Simulation summary

When ReWMo2P4I4 in Pm is calculated with MACE-MPA-0 (machine-learned potential) (remark: doubtful: it includes the strain energy of another functional's geometry), the energy of formation is 0.05 eV per atom.
We ran vdW-DF-C09 on Ag substituting for Sr in cubic SrF2 in Fm-3m (1 in 8) and found that its net spin moment of the cell is 1 μB and its largest spin moment on one atom is 0.555 μB.
We ran PBE on a (111) film of La2MnGa6 (thickness ≈ 10 Å, indices referred to the ordered cell, Al substituted for the outermost Ga) and found that its net moment is 0.25 μB per atom.
We ran MS2 on the (100) surface of ordered InSe0.5S0.5 in Pmn21, orthorhombic (8.1-Å-thick slab) and found that its ionization potential is 5.55 eV.
We ran PBEsol on In2GeSiO7 in Cm, monoclinic and found that its lattice constant a is 6.600 Å, its lattice constant b is 8.770 Å and its lattice constant c is 4.848 Å.
We ran r2SCAN on the (110) surface of zinc-blende SnC in F-43m (8.9 Å film, hydrogen-capped) and found that its calculated band gap is 2.07 eV.
When NiCuSb2 in P-3m1, trigonal is calculated with r2SCAN, the lattice constant a is 4.063 Å and the lattice constant c is 5.108 Å. Experimentally, NiCuSb2 (P-3m1) has a = 4.051, c = 5.138 Å (diffraction).
We ran PBEsol on SnSi2 in I41/amd and found that its lattice constant a is 4.092 Å, its lattice constant c is 17.48 Å, its density is 3.968 g/cm³, its mean distance to the nearest neighbour is 2.459 Å and its shortest distance between two atoms other than H is 2.403 Å.
When a neutral W-on-Se antisite (next to 3 Mo) in WMoSe4 in P-6m2 (24-atom cell, from the pure elements) is calculated with PBEsol (remark: doubtful: it includes the strain energy of another functional's geometry), the defect formation energy is 5.98 eV.
We ran HSE06@PBE on the (010) surface of GaAlS3 in C2/m, monoclinic (5.4-Å-thick slab) (remark: doubtful: the cells may differ in a second way, such as a distortion that only some of them made, so their differences needn't come from the stated change) and found that its ionization potential is 6.75 eV.
When a Bi_Se center in MoNbS2Se2 in P-6m2, hexagonal (1 out of 8) is calculated with PBE+D3(BJ), the density of states within about 0.4 eV of the Fermi level is 0.304 states/eV per atom.
We ran PBE on ordered Sc2In0.5Ga0.5 in P-6m2, hexagonal and found that its lattice constant a is 4.951 Å, its lattice constant c is 6.211 Å, its density is 4.588 g/cm³, its mean distance to the nearest neighbour is 2.924 Å and its shortest distance between two atoms is 2.859 Å.